Calculated properties

According to BEEF-vdW, tetragonal sodium thiophosphate (space group P4̄2₁c, No. 114) has a lattice parameter a of 6.991 angstrom and a lattice parameter c of 7.163 angstrom. When it is measured, a = 6.952, c = 7.076 Å (tetragonal).
At the MS2 level, CeRu4P12 (space group Im-3) shows a lattice parameter a of 8.034 angstrom. Experiment gives CeRu4P12 (Im-3) a = 8.042 Å (polycrystal, X-ray diffraction).
According to PBE0, Pb₄(BO₃)₂(SO₄) (space group P2₁/c, No. 14) has a lattice parameter a of 7.031 angstrom, a b-axis length of 16.054 angstrom, a lattice parameter c of 9.626 angstrom and an angle β between lattice vectors a and c of 109.32 deg.
At the r2SCAN+D3 level, chalcopyrite AgInS2 (space group I-42d) shows a lattice parameter a of 5.868 angstrom and a lattice parameter c of 11.254 angstrom. In the lab, it shows a = 5.828, c = 11.19 Å (chalcopyrite, L.T., 298 K).
According to DFT (r2SCAN), LaAu (space group Pnma, No. 62) has a lattice parameter a of 7.647 angstrom, a b-axis length of 4.874 angstrom and a lattice parameter c of 5.928 angstrom. As measured, LaAu (Pnma) has a = 7.605 Å (single crystal, 295 K, single-crystal X-ray diffraction, on the paper's own axes).
At the revPBE+D3 level, gamma-silicon nitride (space group Fd3̄m, No. 227) shows a lattice parameter a of 7.710 angstrom. In experiments on it, a = 7.738 Å (spinel-type high-pressure modification).
According to AM05, rhodium silicide (space group P2₁/c, No. 14) has a lattice parameter a of 4.571 angstrom, a b-axis length of 4.578 angstrom, a lattice parameter c of 5.497 angstrom and an angle β between lattice vectors a and c of 116.86 deg. Measurements on it find a = 4.588, b = 4.568, c = 5.535 Å (on the paper's own axes).
At the vdW-DF-cx level, CdCl2-type nickel iodide (space group R3̄m, No. 166) shows a lattice parameter a of 3.891 angstrom and a lattice parameter c of 18.748 angstrom. When it is measured, a = 3.895, c = 19.63 Å (CdCl2 type, X-ray diffraction).
At the HSEsol level, lithium fluoride shows a lattice parameter a of 3.964 angstrom. Experimentally, LiF (Fm-3m) has a = 4 Å (NaCl type, derived from density with Avogadro number 6.2e23, from measured density).
According to LAK, monoclinic chromium(III) chloride has a lattice parameter a of 6.062 angstrom, a b-axis length of 10.488 angstrom, a lattice parameter c of 6.149 angstrom and an angle β between lattice vectors a and c of 108.68 deg. When it is measured, a = 5.958, b = 10.333, c = 6.11 Å (powder X-ray diffraction with Si standard, on the paper's own axes).
At the HSE06+D3 level, neodymium hexaboride (space group Pm3̄m, No. 221) shows a lattice parameter a of 4.083 angstrom. Experiment gives it a = 4.11 Å (CaB6 type (D21)).
According to r2SCAN+D3, iron(II) bromide (space group P3̄m1, No. 164) (remark: D3 may have made this false) has a lattice parameter a of 3.738 angstrom and a lattice parameter c of 6.203 angstrom. In experiments on it, a = 3.74, c = 6.171 Å (hexagonal).
At the SCAN level, Bi12SiO20 (space group I23) shows a lattice parameter a of 10.120 angstrom. Measurements on it find a = 10.104 Å (cubic, 296 K).
At the DFT (r2SCAN) level, B20 CoSi (space group P213) shows a lattice parameter a of 4.379 angstrom. In the lab, it shows a = 4.444 Å (cubic).
At the PBE0 level, NaInTe₂ (space group I4/mcm, No. 140) shows a lattice parameter a of 8.355 angstrom and a lattice parameter c of 7.235 angstrom. In the lab, NaInTe2 (I4/mcm) shows a = 8.33, c = 7.27 Å.
According to r2SCAN+D3, Cs₂AgVS₄ (space group Fddd, No. 70) has a lattice parameter a of 5.814 angstrom, a b-axis length of 13.970 angstrom and a lattice parameter c of 24.039 angstrom. Experimentally, it has a = 5.846, b = 13.943, c = 24.241 Å (diffraction, on the paper's own axes).
According to vdW-DF-cx, CuAl2-type Zr₂Ni has a lattice parameter a of 6.433 angstrom and a lattice parameter c of 5.155 angstrom. When Zr2Ni (I4/mcm) is measured, a = 6.483, c = 5.267 Å (CuAl2 (C16) type, 298 K).
At the hybrid DFT (HSE06) level, BaLa2In2Se7 (space group Pbam) shows a lattice parameter a of 12.209 angstrom, a b-axis length of 13.036 angstrom and a lattice parameter c of 4.210 angstrom.
According to rVV10, Ba₄Ga₄SnSe₁₂ (space group P4̄2₁c, No. 114) has a lattice parameter a of 13.878 angstrom and a lattice parameter c of 6.547 angstrom. Experiment gives Ba4Ga4SnSe12 (P-421c) a = 13.607, c = 6.51 Å (tetragonal).
At the MS2 level, marcasite ruthenium diphosphide shows a lattice parameter a of 5.109 angstrom, a b-axis length of 5.915 angstrom and a lattice parameter c of 2.870 angstrom. In the lab, it shows a = 5.117, b = 5.891, c = 2.871 Å (diffraction, on the paper's own axes).
According to DFT (LDA), aluminum oxychloride (space group Pmmn, No. 59) has a lattice parameter a of 3.112 angstrom, a b-axis length of 3.597 angstrom and a lattice parameter c of 7.640 angstrom. In experiments on it, a = 3.61, b = 3.62, c = 7.67 Å (diffraction, on the paper's own axes).
At the revPBE level, iron oxychloride (space group Pmmn, No. 59) (remark: it relaxed far from the starting structure) shows a lattice parameter a of 3.404 angstrom, a b-axis length of 3.739 angstrom and a lattice parameter c of 10.289 angstrom. Experiment gives it a = 3.302, b = 3.78, c = 7.917 Å (diffraction, on the paper's own axes).
At the rev-vdW-DF2 level, pyrite-type osmium ditelluride shows a lattice parameter a of 6.451 angstrom. Measurements on it find a = 6.398 Å (pyrite type (C2)).
At the optB88-vdW level, jacobsite (manganese ferrite) shows a lattice parameter a of 8.417 angstrom. In experiments on it, a = 8.507 Å (partly inverse spinel, inversion parameter 0.10).
At the r2SCAN0 level, zinc-blende ZnSe (space group F-43m) shows a lattice parameter a of 5.664 angstrom. In experiments on ZnSe (F-43m), a = 5.67 Å (298 K).
At the OFR2 level, carbon (space group Fd3̄m, No. 227) shows a lattice parameter a of 3.574 angstrom. When it is measured, a = 3.567 Å (diamond, natural diamond).
At the optB86b-vdW level, β-germanium nitride shows a lattice parameter a of 8.088 angstrom and a lattice parameter c of 3.098 angstrom. Experiment gives it a = 8.038, c = 3.074 Å (powder).
At the hybrid DFT (HSE06) level, Rb₃Ti₃O(PO₄)₃(P₂O₇) (space group Pca2₁, No. 29) shows a lattice parameter a of 18.425 angstrom, a b-axis length of 6.308 angstrom and a lattice parameter c of 14.868 angstrom. When Rb3Ti3O(PO4)3(P2O7) (Pca21) is measured, a = 18.297, b = 6.304, c = 14.794 Å (orthorhombic, single crystal, 296.15 K, single-crystal XRD, on the paper's own axes).
According to DFT (r2SCAN), gadolinium orthoferrite (space group Pnma, No. 62) has a lattice parameter a of 5.615 angstrom, a b-axis length of 7.656 angstrom and a lattice parameter c of 5.334 angstrom. Experiment gives it a = 5.598, b = 7.671, c = 5.352 Å (295 K, powder XRD, on the paper's own axes).
According to RPBE, LiMnPO4 (space group Pnma) has a lattice parameter a of 10.690 angstrom, a b-axis length of 6.237 angstrom and a lattice parameter c of 4.848 angstrom. When it is measured, a = 10.419, b = 6.088, c = 4.73 Å (150 K, four-circle X-ray diffraction, on the paper's own axes).
At the DFT-PBEsol level, RbCuZrSe₃ (space group Cmcm, No. 63) shows a lattice parameter a of 3.860 angstrom, a b-axis length of 15.178 angstrom and a lattice parameter c of 10.075 angstrom. Experimentally, RbCuZrSe3 (Cmcm) has a = 3.895 Å (single crystal, 293 K, single-crystal X-ray diffraction, on the paper's own axes).
According to PBE+D3, Be2SiO4 (space group R-3) has a lattice parameter a of 12.494 angstrom and a lattice parameter c of 8.265 angstrom. As measured, it has a = 12.474, c = 8.251 Å (phenakite).